r2SCAN meta-GGA gives cubic CrAg$_3$Se$_4$ [P-43m] a min. optical phonon freq. at Γ (imag. as negative) of 25.79 cm^-1.

WC gives CaPtZn2 [P4/mmm] (remark: doubtful) a mean carrier speed at the Fermi energy of 7.593 10⁵ m/s.

r²SCAN0 predicts that tetragonal Ga$_2$AlAs$_3$ [I-4m2] has a calculated E$_g$^dir of 2.557 eV.

DFT (PBEsol) gives orthorhombic InAl$_3$P$_4$ [Amm2] an atomic volume of 22 Å3/atom.

DFT-LDA predicts that tetragonal ScHf$_2$Ir$_3$ [P4/mmm] has an atomic volume of 16 Å3/atom.

M11-L predicts that rhombohedral MgZn$_3$Se$_4$ [R3m] has a calculated E$_g$^dir of 2.103 eV.

r2SCAN meta-GGA predicts that orthorhombic MgCdSSe [Pmm2] has a ΔE$_f$ of -1.2 eV/atom.

DFT (PBEsol) gives InB3P2As2 [Cm] a mass per unit volume of 4.812 g/cm³, a mean nearest-neighbour (NN) spacing of 2.052 Å, a cell length a of 11.65 Å, a cell parameter along the b axis of 3.464 Å, a c of 6.217 Å and a lattice parameter β (conventional cell) of 99.02 degrees.

r2SCAN meta-GGA predicts that MnP-type PtGe [Pnma] (-1.5% (001) biaxial strain) has a cell length a of 5.689 Å, a cell parameter along the b axis of 3.662 Å, a c of 6.217 Å, a mass per unit volume of 13.73 g/cm³, a mean nearest-neighbour (NN) spacing of 2.476 Å and a smallest first-neighbour distance of platinum of 2.476 Å. When PtGe (Pnma) is measured, a = 5.75, b = 3.72, c = 6.11 Å (powder, X-ray diffraction, on the paper's own axes).

r²SCAN+rVV10 gives Be2SnSiAs4 [I-4] an atomic volume of 20 Å3/atom.

DFT (PBEsol) gives tetragonal LuHfTaO$_6$ [P4$_2$nm] a calculated E$_g$^dir of 3.645 eV.

r²SCAN+rVV10 predicts that Pb2FeO2F2 [I4/mmm] has a ΔE$_f$ of -1.7 eV/atom.

OFR2 predicts that tetragonal CuO [P4$_2$/mmc] has a calculated band gap of 0.0 eV.

DFT (PBEsol) predicts that orthorhombic TaCoAl [Imma] has an atomic volume of 14 Å3/atom.

HSE06 hybrid DFT predicts that Y3PSe2 [P-3m1] (remark: doubtful: it includes the strain energy of another functional's geometry) has a ΔE$_f$ of -2.0 eV/atom.

DFT-LDA gives cubic YLaInSn [F-43m] a calculated band gap of 0.0 eV.

r2SCAN meta-GGA gives tetragonal Ca$_2$PdIn [P4/mmm] a calculated band gap of 0.0 eV.

DFT (PBEsol) predicts that monoclinic LuInSi$_2$O$_7$ [C2] has a directionally averaged hole effective mass (harmonic mean) of 2.700 m_e, a Voigt–Reuss–Hill shear modulus of 62.98 GPa, a Young's modulus (Voigt–Reuss–Hill average) of 166.3 GPa, a ν$_H$ of 0.320 and a v$_L$ (polycrystal) of 6.499 km/s.

DFT-LDA gives rhombohedral BaPbO$_3$ [R3m] a calculated band gap of 0.0 eV.

HISS+SOC predicts that Ba2CuNiGe6 [Amm2] (at 8 GPa) has a calculated band gap of 0.0 eV.

r²SCAN+D3(BJ) gives rhombohedral AlTe [R3m] (under 2 GPa) a min. optical phonon freq. at Γ (imag. as negative) of 52.38 cm^-1, a mean phonon thermal conductivity κ$_{ph}$ at a temperature of 300 K of 14.40 W/(m K), a phonon thermal conductivity perpendicular to the c-axis at 300 K of 19.90 W/(m K) and a mean phonon thermal conductivity κ$_{ph}$ at 300 K, excluding phonon-isotope scattering of 16.09 W/(m K).

PET-OMat-S (machine-learned potential) predicts that TiTa3Si2 [Fmm2] (+0.5% biaxial strain in the (001) plane) has an atomic volume of 16 Å3/atom.

BEEF-vdW gives tetragonal Cu$_2$ZnGeTe$_4$ [I-4] a calculated band gap of 0.0 eV.

optB88-vdW gives tetragonal Ba$_2$IrZnN [P4/mmm] a DOS near E$_F$ (about ±0.2 eV) of 0.460 states/eV per atom.

DFT-LDA predicts that tetragonal In$_4$GaP$_5$ [I-4] has a polycrystalline transverse sound velocity of 2.806 km/s and a Debye temperature Θ$_D$ from the average sound velocity of 323.9 K.

rVV10 gives monoclinic Zr$_2$S$_3$Se [C2/m] a ΔE$_f$ of -1.6 eV/atom.

HSE06 hybrid DFT predicts that Li2CdTi6C3 [Cm] has a ΔE$_f$ of -0.5 eV/atom.

DFT-LDA gives Y3N2 [R-3m] a DOS near E$_F$ (about ±0.2 eV) of 0.657 states/eV per atom.

r2SCAN meta-GGA predicts that tetragonal W$_2$Mo$_2$Ge$_3$Si$_5$ [P4mm] has a calculated band gap of 0.0 eV.

DFT (PBEsol) gives tetragonal In$_2$Te$_3$ [I4$_1$md] (remark: without LO-TO splitting) a highest optical phonon frequency at Γ of 201 cm^-1.

DFT (PBEsol) gives monoclinic K$_4$HCl$_2$Br [P2/m] a Debye temperature Θ$_D$ from the average sound velocity of 220.8 K.

MACE-MPA-0 (machine-learned potential) gives ZrTiNi2Cu2In2 [P-4m2] a min. optical phonon freq. at Γ (imag. as negative) of 18.04 cm^-1.